First-principles data

formula, space group, case, lab value, method, calculated band gap [eV]
cubic Ni, Fm-3m, "(001) surface plane, 3.5 Å thick", "bulk Ni (Fm-3m): band gap 0 eV (a metal, no gap)", PBE, 0.00
monoclinic ordered In0.5Al1.5O3, Cm, -, -, PBE0@PBE, 5.71
orthorhombic W3Re, Immm, "(010) surface plane, 8.9 Å thick", "bulk W3Re (A15, Pm-3n): band gap 0 eV (a metal, no gap)", PBEsol, 0.00
Ni3AuIn2, I4mm, "(100) surface, 7.8 Å film", -, PBE, 0.00
wurtzite ZnS, -, "(10-10) surface plane, 13.3 Å thick", "bulk ZnS (2H, P63mc): band gap 3.91 eV (2 K, gap at Gamma)", HSE06@PBE, 3.31
monoclinic LiAlS2, C2, -, -, GW (G₀W₀@PBE), 4.07
monoclinic Co4PdPtNi8, P2/m, -, -, PBEsol, 0.00
LiNbO3-type MgSiO3, -, -, "MgSiO3 (enstatite, Pbca): band gap 8.8 eV (300 K, normal-incidence specular reflectance)", PBEsol, 5.41